Calculated properties

1. orthorhombic La4N2S3 (Pnnm, No. 58): DD-r²SCANH with spin-orbit coupling excess of the least direct gap over the band gap by DD-r2SCANH 0.59 eV
2. cubic Ca15GeSe6S10 (Im-3m, No. 229): r²SCAN+rVV10 volume 24 Å³/atom
3. hexagonal Be8BCl3F16 (P6/m, No. 175): r²SCAN+rVV10 depth of the self-trapped hole's level 2.11 eV, hole self-trapping energy 0.81 eV
4. Yb2AlTaO6 (P21/c): r²SCAN (remark: with spin-orbit coupling) energy above competing phases 47 meV/atom
5. rhombohedral CaLaSb2 (10-14) (R-3m, No. 166): r²SCAN surface energy 0.5 J/m2
6. cubic IrSbP (P213, No. 198): HSE06 computed band gap 0.0 eV
7. monoclinic CsBeSiH5 (C2/m, No. 12), neutral Vac_{Si} defect: r²SCANh change of the net moment by a vacancy 0.00 μB
8. C15 HfW2 (211): PBEsol surface energy 3.4 J/m2
9. VSeS (Imma), (101) surface: r²SCAN (remark: perhaps lowered by a distortion) surface energy 0.2 J/m2
10. monoclinic Li4Pt21Cu14 (C2/m, No. 12): r²SCAN states at Fermi level 0.44 per eV per atom
11. rhombohedral HfZr2WC4 (01-18) (R-3m, No. 166): r²SCAN surface energy 1.6 J/m2
12. orthorhombic gallium(II) oxide (Pnnm, No. 58): r²SCAN bulk modulus 26 GPa
13. tetragonal AgInHfS4 (P4122, No. 91): r²SCAN+rVV10 computed least direct gap 0.20 eV
14. tetragonal PbMg2O4 (P4122, No. 91): HSE06 computed least direct gap 2.92 eV, computed band gap with spin-orbit coupling 2.92 eV
15. orthorhombic aluminium tantalate (Pbcn, No. 60): r²SCAN volume 10 Å³/atom [expt.: volume = 10.06 Å³/atom (diffraction)]
16. Rb2LiCuSeS (Pmm2), (111) surface: HSE06, as a correction to r²SCAN+rVV10 (remark: a learned potential puts a cut that couldn't be used 0.09 J/m² lower) ionisation energy by HSE06 3.73 eV, electron affinity by HSE06 at the most stable face 1.54 eV
17. hexagonal MgW2CN2 (P63/mmc, No. 194): r²SCAN magnetic moment 0.0 μB/atom
18. BaSrC3 (C2/m): HSE06 computed least direct gap 0.91 eV, computed band gap with spin-orbit coupling 0.91 eV
19. hexagonal YInTe2 (P63/mmc, No. 194): r²SCAN+rVV10 energy above competing phases 27 meV/atom
20. trigonal Au5Bi2Sb4 (P-3m1, No. 164): LDA shear modulus 20 GPa, Young's modulus 55 GPa
21. orthorhombic Mg6ZnAlSbTe7 (Pmn21, No. 31): a search for surface states (r²SCAN+rVV10) computed reach of empty surface states into the gap 0.13 eV, computed reach of filled surface states into the gap 0.02 eV, computed part of the gap that surface states fill 0.15 eV
22. orthorhombic W3TeSe5 (Cmc21, No. 36): r²SCAN+rVV10 energy above competing phases 15 meV/atom
23. layered lithium chromite (10-14): r²SCAN surface energy 1.2 J/m2
24. triclinic Bi12AuTa3O28 (P1, No. 1): HSE06 density 9.30 g/cm³